DFT-r2SCAN predicts that Ga₂Al₃P₃As₂ (Imm2) (P = 2 GPa) (remark: without LO-TO splitting) has an ω_max(Γ) of 446 1/cm.
DFT-PBEsol predicts that Cs₂RbInF₆ (Fm3̄m) (remark: without LO-TO splitting) has an ω_max(Γ) of 493 1/cm.
DFT-r2SCAN predicts that La₄Ga₃Si₅ (Cm) (remark: without LO-TO splitting) has an ω_max(Γ) of 392 1/cm.
DFT-PBEsol gives BaLaO (P4/nmm) (remark: doubtful: it relaxed to a cell whose proportions differ from the given one's by over 8%; without LO-TO splitting) an ω_max(Γ) of 354 1/cm.
DFT-PBEsol gives wakefieldite (yttrium orthovanadate) (uniaxial strain ∥ [001]: +0.5%) (remark: without LO-TO splitting) an ω_max(Γ) of 900 1/cm. Experiment gives unstrained YVO4 (I41/amd) a highest zone-centre phonon of 891 cm⁻¹ (powder, FT-Raman).
BEEF-vdW gives Pd₂AgZn (Fm3̄m) (P = 4 GPa) (remark: without LO-TO splitting) an ω_max(Γ) of 193 1/cm.
DFT-PBEsol predicts that KTiO3 (C2/m) (remark: without LO-TO splitting) has an ω_max(Γ) of 909 1/cm.
DFT-PBEsol gives Hf₂AlN₃ (Immm) (in the unit cell of Hf₂ZrN₃) (remark: without LO-TO splitting) an ω_max(Γ) of 566 1/cm.